crystal  space group  case  functional  result  experiment
Ag12CuIn3  P4/mmm  +2.4% uniaxial strain along [110], other dimensions held  r2SCAN  mean nearest-neighbour distance 2.891 Å; minimum first-shell distance around Cu 2.816 Å; maximum distance from Cu to its first-shell neighbors 3.006 Å  -
Al2Li3La  P6/mmm  uniaxial strain ∥ [11-20]: -0.5%  HSE06  computed energy band gap 0.00 eV  -
Ga2MnSr2O6  R-3m  at a pressure of 5 GPa  MACE-MPA-0 (machine-learned potential)  volume 14.4 Å³/atom  -
wolframite-type MgWO4  P2/c  +0.5% biaxial strain in the (001) plane  M06-SX  computed energy band gap 5.57 eV  unstrained MgWO4 (wolframite, monoclinic, P2/c): band gap = 4.06 eV